With GGA-PBEsol, we obtain for Co3Fe (space group #12) (under biaxial strain of -1.2% in the (001) plane) a lattice constant a of 8.073 Å, a lattice constant b of 2.438 Å, a lattice constant c of 4.305 Å, a density of 9.240 g/cm³, a mean distance to the nearest neighbour of 2.429 Å and a shortest distance from Co to its first shell of neighbours of 2.428 Å. Calculations on ordered Ba0.5Sr0.5ZrO3 (space group #139) with rigid-ion Morse (force field) (remark: doubtful) yield an energy relative to the Amm2 order of 1.759 meV/atom. Calculations on ordered In0.5Ga0.5Te (space group #140) (under a pressure of 4 GPa, starting symmetry P4/ncc) with SCAN yield a theoretical band gap of 0.00 eV. With PET-MAD-S 1.6 (machine-learned potential), we obtain for WPtTe4 (space group #8) (remark: doubtful: it includes the strain energy of another functional's geometry) a formation energy of -0.14 eV/atom. With GGA-PBEsol, we obtain for ordered Ge0.75Sn0.25 (space group #156) a volume of 27.0 Å³/atom. Calculations on Li2MgNb2O7 (space group #139) with HSE06@PBE yield a theoretical smallest direct gap of 4.039 eV. Calculations on Ga4Al4N7P (space group #8) (under biaxial strain of +1.2% in the (010) plane) with GGA-PBEsol yield a longest distance from Ga to its first shell of neighbours of 2.198 Å and a strain normal to the (010) plane of -0.723 %. Calculations on ordered Sc0.5Al0.5N (space group #156) (cell parameters taken from GaAlN2) with PET-OMAD-S (machine-learned potential) yield a lowest optical phonon at the zone centre (negative if imaginary) of 169.2 cm⁻¹. Calculations on Li3BiO4 (space group #31) with GGA-PBE yield a volume of 12.4 Å³/atom. Measurements on InS (Pnnm) find a volume of 23.29 Å³/atom (diffraction). With PBE+D3(BJ), we obtain for InS (space group C2/m) a volume of 22.9 Å³/atom. Calculations on VW2MoS8 (space group #156) with TPSS yield a density of states within about 0.4 eV of the Fermi level of 0.143 states/eV per atom, a spin polarisation near the Fermi level of -25.52 % and a largest spin moment on one atom of 0.763 μB. Calculations on cuprite (Cu2O) (+1.5% biaxial strain in (001), no Poisson relaxation) with rigid-ion Morse (force field) yield an energy relative to the unstrained cell of 3.790 meV/atom and a mean in-plane stress, positive in tension of 2.992 GPa. In experiments on LaSe (Fm-3m), the formation enthalpy is -398.5 kJ/mol (298 K). Calculations on rock-salt LaSe with PET-OMAD-S (machine-learned potential) yield a formation energy of -1.88 eV/atom. With GGA-PBE, we obtain for Ge3Si3N8 (space group Pm) (-3% uniaxial strain along [001]) a hole mass (harmonic mean over directions) of 1.202 m_e. With DFT-LDA, we obtain for Ge2SiN4 (space group #6) (+1% strain applied along the [010] axis) an energy relative to the unstrained cell of 1.457 meV/atom and a uniaxial stress, positive in tension of 4.114 GPa. Experiment gives PbCl2 (Pnma) an electronic permittivity of 4.5 (square of refractive index) and a refractive index of 2.2172 (cotunnite, at 589 nm, anisotropic crystal). Calculations on cotunnite (PbCl2) with GGA-PBEsol yield a lowest optical phonon at the zone centre (negative if imaginary) of 23.81 cm⁻¹, a mean electronic relative permittivity of 5.207 and a long-wavelength refractive index (mean over directions) of 2.282. Calculations on ordered Hf0.5Zr0.5GeO4 (space group #6) with r²SCAN yield a volume of 11.4 Å³/atom. Calculations on GaAlN2 (space group R-3m) (+2% biaxial strain in the (0001) plane) with GGA-PBEsol yield a static dielectric constant of 37.8. With GGA-PBEsol, we obtain for ZrPt2NiSi4 (space group #6) (-1.2% strain applied along the [001] axis) a density of states within about 0.2 eV of the Fermi level of 0.529 states/eV per atom, an energy relative to the unstrained cell of 0.614 meV/atom and a uniaxial stress, positive in tension of -1.081 GPa. With MACE-MPA-0 (machine-learned potential), we obtain for Cu2CdSnO4 (space group P-3m1) a shear modulus (Hill average) of 25.06 GPa, a Young's modulus (Hill average) of 69.35 GPa, an elastic constant C11 of 130.3 GPa, an elastic constant C12 of 58.37 GPa, an elastic constant C13 of 83.04 GPa and an elastic constant C33 of 235.2 GPa. With LDA (VWN), we obtain for CoPtPdAg (space group #47) a density of states within about 0.2 eV of the Fermi level of 1.550 states/eV per atom, a mean Fermi velocity of 2.354 10⁵ m/s, a spin polarisation near the Fermi level of -73.73 % and a largest spin moment on one atom of 2.018 μB. Calculations on La4LuSc3O12 (space group #2) (+2% strain applied along the [001] axis) with GGA-PBEsol yield a mean electron effective mass of 1.40 m_e. Calculations on MnNiP (space group #189) (under biaxial strain of -1.6% in the (0001) plane) with GGA-PBE yield a net magnetic moment of 0.77 μB/atom. Calculations on ZrNb2MoN4 (space group P-3m1) (+1% biaxial strain in the (11-20) plane) with GGA-PBEsol yield a volume of 10.9 Å³/atom. Calculations on ordered TlMg0.5Zn0.5H3 (space group #225) (under biaxial strain of +2.4% in the (110) plane) with GGA-PBE (remark: doubtful) yield a hole mass (harmonic mean over directions) of 0.667 m_e. Calculations on CoPtGeSi (space group #25) with MS2 (remark: doubtful: it includes the strain energy of another functional's geometry) yield a formation energy of -0.26 eV/atom. In the lab, unstrained SiO2 (P42/mnm) shows a volume of 7.79 Å³/atom (diffraction). With BKS (force field), we obtain for stishovite (SiO2) (-1.5% strain applied along the [100] axis) a volume of 7.6 Å³/atom. When unstrained Cs3ZnCl5 (I4/mcm) is measured, the volume is 34.39 Å³/atom (292 K, diffraction). With MACE-MPA-0+D3(BJ) (machine-learned potential), we obtain for Cs3ZnCl5 (space group #140) (+3% strain applied along the [110] axis) a volume of 35.1 Å³/atom. Calculations on K2NaCl3 (space group #139) with PBE+D3(BJ) yield a hole mass (harmonic mean over directions) of 1.872 m_e. Calculations on GaAlO3 (space group #221) (cell parameters taken from InAlO3) with r²SCAN yield a bulk modulus of 166 GPa. With GGA-PBE, we obtain for TiReSe4 (space group P-6m2) (on the lattice of WReSe4) a net magnetic moment of 0.09 μB/atom. Calculations on LaZrNO2 (space group #51) with MACE-MPA-0 (machine-learned potential) (remark: without LO-TO splitting) yield a highest zone-center phonon frequency of 879 cm-1.